{"formula": "Pt2Si", "sg": "I4/mmm", "xc": "RPBE", "D(E) averaged from about 0.2 eV below to about 0.2 eV above EF [states/eV per atom]": 0.255, "average band velocity magnitude at EF [10⁵ m/s]": 10.38}
{"formula": "Co₄Fe₃Pt", "sg": "Cmmm, no. 65", "case": "-2.4% uniaxial strain along [001]", "xc": "DFT-PBEsol", "D(E) averaged from about 0.2 eV below to about 0.2 eV above EF [states/eV per atom]": 0.673, "spin polarization P close to the Fermi level [%]": -39.06, "largest atomic spin magnetic moment [μ_B]": 2.725, "E(ε) − E(0) [meV per atom]": 2.116, "uniaxial stress (tension positive) [GPa]": -1.966}
{"formula": "CoGaHf", "sg": "P6̄2m, no. 189", "case": "-4.5% biaxial strain in the (10-10) plane, other dimensions held", "xc": "optB88-vdW", "D(E) averaged from about 0.2 eV below to about 0.2 eV above EF [states/eV per atom]": 0.655, "E(ε) − E(0) [meV per atom]": 79.89, "average in-plane stress (σxx + σyy)/2 (tensile > 0) [GPa]": -21.05}
{"formula": "C54-Si₂Ti", "xc": "DFT-PBEsol", "D(E) averaged from about 0.2 eV below to about 0.2 eV above EF [states/eV per atom]": 0.364}
{"formula": "Al", "xc": "LAK", "D(E) averaged from about 0.2 eV below to about 0.2 eV above EF [states/eV per atom]": 0.343, "average band velocity magnitude at EF [10⁵ m/s]": 15.48, "GH [GPa]": 47.25, "modulus of elasticity (Hill average) [GPa]": 121.8, "C11 [GPa]": 152.0, "C12 [GPa]": 68.46, "experiment": "shear modulus 26.1 GPa, Young's modulus 68.9 GPa (fcc), C11 108 GPa (fcc, single crystal, 298 K), C12 62 GPa (fcc, single crystal, 298 K)"}
{"formula": "C₂VZr", "sg": "R3̄m, no. 166", "case": "-3.6% uniaxial strain along [11-20]", "xc": "LDA (VWN)", "D(E) averaged from about 0.2 eV below to about 0.2 eV above EF [states/eV per atom]": 0.443, "average band velocity magnitude at EF [10⁵ m/s]": 3.981}
{"formula": "BrPW", "sg": "P6̄m2, no. 187", "case": "on the lattice of WPCl", "xc": "PBE+D3(BJ)", "D(E) averaged from about 0.2 eV below to about 0.2 eV above EF [states/eV per atom]": 0.736}
{"formula": "NbSeTe", "sg": "P-3m1", "xc": "DFT-r2SCAN", "D(E) averaged from about 0.2 eV below to about 0.2 eV above EF [states/eV per atom]": 0.938}
{"formula": "NiPtSi", "sg": "F4̄3m, no. 216", "xc": "DFT-PBE", "D(E) averaged from about 0.2 eV below to about 0.2 eV above EF [states/eV per atom]": 0.625, "average band velocity magnitude at EF [10⁵ m/s]": 6.525}
{"formula": "cubic O₃Re", "sg": "Pm3̄m, no. 221", "xc": "DFT-PBEsol", "remark": "doubtful", "D(E) averaged from about 0.2 eV below to about 0.2 eV above EF [states/eV per atom]": 0.221}
{"formula": "B2 MnPd", "sg": "Pm3̄m, no. 221", "xc": "SCAN", "remark": "not the ground state", "D(E) averaged from about 0.2 eV below to about 0.2 eV above EF [states/eV per atom]": 0.504, "spin polarization P close to the Fermi level [%]": -46.50, "largest atomic spin magnetic moment [μ_B]": 4.142, "experiment": "MnPd (P4/mmm): ordered moment 4.4 μB (for Mn, neutron diffraction)"}
{"formula": "Ag₂InNi", "sg": "P3m1, no. 156", "case": "at 8 GPa", "xc": "RPBE", "D(E) averaged from about 0.2 eV below to about 0.2 eV above EF [states/eV per atom]": 0.564, "average band velocity magnitude at EF [10⁵ m/s]": 5.345}
{"formula": "AgCu₂In", "sg": "F4̄3m, no. 216", "xc": "revPBE", "D(E) averaged from about 0.2 eV below to about 0.2 eV above EF [states/eV per atom]": 0.266, "average band velocity magnitude at EF [10⁵ m/s]": 12.86}
{"formula": "GeSn", "sg": "Fm3̄m, no. 225", "xc": "DFT-PBEsol", "D(E) averaged from about 0.2 eV below to about 0.2 eV above EF [states/eV per atom]": 0.525, "average band velocity magnitude at EF [10⁵ m/s]": 13.37, "GH [GPa]": 20.42, "modulus of elasticity (Hill average) [GPa]": 55.52, "C11 [GPa]": 146.9, "C12 [GPa]": 25.17}
{"formula": "In₂LiMg", "sg": "F4̄3m, no. 216", "xc": "rSCAN", "D(E) averaged from about 0.2 eV below to about 0.2 eV above EF [states/eV per atom]": 0.459, "average band velocity magnitude at EF [10⁵ m/s]": 9.594}
{"formula": "Co2Ni", "sg": "Cm", "case": "+1% uniaxial strain along [001]", "xc": "DFT-PBEsol", "D(E) averaged from about 0.2 eV below to about 0.2 eV above EF [states/eV per atom]": 0.944, "spin polarization P close to the Fermi level [%]": -68.45, "largest atomic spin magnetic moment [μ_B]": 1.626, "E(ε) − E(0) [meV per atom]": 0.824, "uniaxial stress (tension positive) [GPa]": 2.699}